DFT results

With DFT-PBE, we obtain for ZrAu2 in I4/mmm a mean atomic volume of 19.1 Å^3/atom.
With DFT-PBEsol, we obtain for Cd3O8Sc2Sn in Cm, No. 8 (+1% [001] uniaxial strain) a mean atomic volume of 13.9 Å^3/atom.
Calculations on F6FeGaLi in P321, No. 150 with PBE+U yield a mean atomic volume of 11.6 Å^3/atom.
With PET-MAD-S 1.6 (machine-learned potential), we obtain for CoNiSi2 in P21 a mean atomic volume of 10.7 Å^3/atom.
With DFT-r2SCAN, we obtain for F6Na3Sc in Fm-3m, No. 225 a mean atomic volume of 14.2 Å^3/atom. In the lab, F6Na3Sc (P21/c) shows a volume of 13.20 Å³/atom (diffraction).
With DFT-PBE, we obtain for zinc-blende GaSb in F-43m a mean atomic volume of 30.3 Å^3/atom.
Calculations on B2O7SrTi2 in R32, No. 155 with DFT-r2SCAN yield a mean atomic volume of 15.8 Å^3/atom.
Calculations on SiGe in Imm2 (-0.5% biaxial strain in the (010) plane) with Tersoff (force field) yield a mean atomic volume of 21.1 Å^3/atom.
Calculations on Al4PAs2Sb in Pm (+0.8% uniaxial strain along [001]) with DFT-PBEsol yield a mean atomic volume of 23.8 Å^3/atom.
With PET-OMat-S (machine-learned potential), we obtain for CaCu5-type Co5La in P6/mmm, No. 191 a mean atomic volume of 14.5 Å^3/atom. When it is measured, the volume is 14.96 Å³/atom (diffraction).
With DFT-r2SCAN, we obtain for MnP-type PtSi a mean atomic volume of 15.1 Å^3/atom. When it is measured, the volume is 14.95 Å³/atom (diffraction).
Calculations on hexagonal NiSe with LAK yield a mean atomic volume of 16.1 Å^3/atom. In experiments on NiSe (P63/mmc), the volume is 15.55 Å³/atom (diffraction).
Calculations on Hf6N7Zr in C2/m, No. 12 ((001) plane strained biaxially by +1.6%) with DFT-PBE yield a mean atomic volume of 12.0 Å^3/atom.
Calculations on Sn2NF4I in Pmmm with PET-MAD-S 1.6 (machine-learned potential) yield a mean atomic volume of 22.8 Å^3/atom.
With DFT (LDA), we obtain for GeIn2O7Si in Cm, No. 8 a mean atomic volume of 12.1 Å^3/atom.
With CHGNet 0.3.0 (machine-learned potential), we obtain for PdTe2 in P-3m1 a mean atomic volume of 25.4 Å^3/atom. In the lab, PdTe2 (P-3m1) shows a volume of 23.90 Å³/atom (113 K, diffraction).
Calculations on GeMgO6SiZn in R3, No. 146 with PET-OMat-S+D3(BJ) (machine-learned potential) yield a mean atomic volume of 9.5 Å^3/atom.
With DFT (LDA), we obtain for Si in I4/mmm, No. 139 a mean atomic volume of 14.1 Å^3/atom. Experiment gives Si (Fd-3m) a volume of 20.02 Å³/atom (298 K, diffraction).
Calculations on osbornite (NTi) with WC yield a mean atomic volume of 9.3 Å^3/atom. In the lab, it shows a volume of 9.51 Å³/atom (diffraction).
Calculations on CNZr2 in R-3m, No. 166 with MACE-MPA-0 (machine-learned potential) yield a mean atomic volume of 12.7 Å^3/atom.
With DFT-PBE, we obtain for F3LiZn in Pm-3m, No. 221 a mean atomic volume of 9.6 Å^3/atom.
Calculations on SnSi11 in P-4m2 (+2% biaxial strain in the (001) plane) with DFT-r2SCAN yield a mean atomic volume of 21.7 Å^3/atom.
With DFT-PBEsol, we obtain for TaSbO5 in Pm (+2.4% uniaxial strain along [010]) a mean atomic volume of 14.4 Å^3/atom.
Calculations on AlNb in P4/mmm, No. 123 with DFT-PBE yield a mean atomic volume of 16.8 Å^3/atom.
With MACE-MPA-0 (machine-learned potential), we obtain for Co2Fe2Ni3Pt in P4mm, No. 99 (-2% [001] uniaxial strain) a mean atomic volume of 11.9 Å^3/atom.
With PET-OMat-S (machine-learned potential), we obtain for AlGa2N3 in P3m1, No. 156 a mean atomic volume of 11.4 Å^3/atom.
With PET-MAD-S 1.6+D3(BJ) (machine-learned potential), we obtain for wurtzite InN ((10-10) plane strained biaxially by -1.5%) a mean atomic volume of 15.2 Å^3/atom. Measurements on unstrained InN (P63mc) find a volume of 15.39 Å³/atom (diffraction).
With PET-OMAD-S (machine-learned potential), we obtain for ordered ZnSe0.25Te0.75 in P3m1, No. 156 a mean atomic volume of 26.6 Å^3/atom.
Calculations on Cs2CaSnBr6 in P4/mmm (at 1 GPa) with rev-vdW-DF2 yield a mean atomic volume of 37.2 Å^3/atom.
With DFT-PBEsol, we obtain for O9Pb3SiTi2 in P4/mmm, No. 123 (at 2.5 GPa) a mean atomic volume of 11.3 Å^3/atom.
Calculations on CoFe2Ni in P4/mmm, No. 123 ((001) plane strained biaxially by -1%) with MACE-MPA-0 (machine-learned potential) yield a mean atomic volume of 11.7 Å^3/atom.
With DFT-PBE, we obtain for GeSi3O8 in P-4 a mean atomic volume of 15.6 Å^3/atom.